{"formula": "monoclinic indium monoselenide", "case": "free-standing 2D crystal, N = 3 layers", "xc": "DFT-LDA", "theoretical band gap [eV]": 1.29, "expt.": "InSe (layered, R3m): band gap = 1.25 eV (few layers, 300 K, photocurrent spectroscopy)"}